Formula, Symmetry, Case, Functional, Remark, Result, experimental value
LaMn₂SnBi₅, R3m, -, r²SCAN+rVV10, -, heat of formation -0.20 eV per atom, -
Cs₂Co₂O₅, Cmcm, -, HSE06, -, calculated Eg^dir 2.92 eV, -
Co₂ZnGa, I4/mmm, -, r²SCAN, -, ρ 8.94 g/cm^3; cohesive energy of the solid 3.51 eV per atom; N(EF) 0.542 per eV per atom, -
NiAs2S4, R-3m, -, r²SCAN+rVV10, -, heat of formation -0.19 eV per atom, -
IrMo₃Te₅, Pmc2₁, -, r²SCAN+rVV10, -, magnetic moment per atom 0.00 μB per atom, -
WMo₂MnC₂, Pc, -, r²SCAN, -, maximum atomic magnetic moment μ_max 2.85 Bohr magnetons; magnetisation μ0M 0.00 T; absolute DOS spin polarization at EF 0.00 %; E(lowest non-FM order) − E(FM) -43.6 meV per magnetic atom, -
AgSc(TeO3)2, P-3m1, (10-12) surface, r²SCAN, -, ionization potential (IP) 5.78 eV, -
(0001) T2-MgAl₂C₂ surface, -, -, r²SCAN+rVV10, -, specific surface energy 1.53 J/m², -
CrVO₃, R3̄, -, r²SCAN+U, -, maximum atomic magnetic moment μ_max 2.41 Bohr magnetons; magnetisation μ0M 0.00 T; E(lowest non-FM order) − E(FM) -22 meV per magnetic atom, -
(11̄1) LiAgSn₂F₁₀·2H₂O surface, P1, -, r²SCAN, perhaps lowered by a distortion, specific surface energy 0.26 J/m², -
aluminum selenide, R3̄c, -, r²SCAN, -, modulus of elasticity in shear 45 GPa; E-modulus 114 GPa, -
Rh₂SbTe₆, C2/m, no spin, r²SCAN+rVV10, -, heat of formation -0.32 eV per atom, -
"iron(II,III) oxide", P2₁/m, -, r²SCAN+U, -, ρ 5.02 g/cm^3; energy relative to competing phases 35 meV/atom, Fe3O4 (Fd-3m): density = 5.18 g/cm³ (298 K)
Pt2In3Al, Ibam, -, r²SCAN, -, heat of formation -0.68 eV per atom, -
nickel oxide, P6₃/mmc, -, r²SCAN+U, -, modulus of elasticity in shear 93 GPa; E-modulus 243 GPa, "NiO (Fm-3m): shear modulus = 84 GPa (298 K, fully dense), Young's modulus = 231.9 GPa (single crystal, 298 K)"
AuScTe₃, Cm, no spin, r²SCAN+rVV10, -, atomic volume 29.1 Å³/atom, -
Mn₂NiCu₂, P4₂/m, -, r²SCAN, -, ρ 8.00 g/cm^3; energy relative to competing phases 80 meV/atom; cohesive energy of the solid 3.85 eV per atom; N(EF) 0.46 per eV per atom, -
Y₂MoN₄, Fd3̄m, -, r²SCAN, -, calculated Eg^dir 1.25 eV, -
KNa₂ScAl₂V₈Si₁₄O₄₆, P1, -, r²SCAN+U+rVV10, -, ρ 2.25 g/cm^3; energy relative to competing phases 78 meV/atom, -
CoRu4Rh3, P-6m2, -, r²SCAN, -, maximum atomic magnetic moment μ_max 1.94 Bohr magnetons; magnetisation μ0M 0.00 T; absolute DOS spin polarization at EF 0.00 %; E(lowest non-FM order) − E(FM) -17 meV per magnetic atom, -
CaHfO, P3̄m1, -, r²SCAN, -, magnetic moment per atom 0.00 μB per atom, -
ZnB₄Sb₃, P1, -, r²SCAN+rVV10, -, atomic volume 18.0 Å³/atom, -
NaBaAs, P6₃/mmc, -, HSEsol, -, calculated bandgap energy 1.05 eV, -
Y₂TaO₅, Pnma, -, r²SCAN, -, atomic volume 13.6 Å³/atom, -